formula & symmetry & expt. & theory & result \\
\hline
titanium molybdenum carbide Ti$_{3}$MoC$_{4}$ & R-3m, #166 & - & r2SCAN & elastic shear modulus 207 GPa; Young's modulus E 502 GPa \\
strontium gallium telluride SrGa$_{2}$Te$_{4}$ & Fddd, #70 & SrGa2Te4 (I4/mcm): band gap 0.93 eV (powder, 295 K, diffuse reflectance) & r2SCANh & calculated E$_{g}$ 1.69 eV \\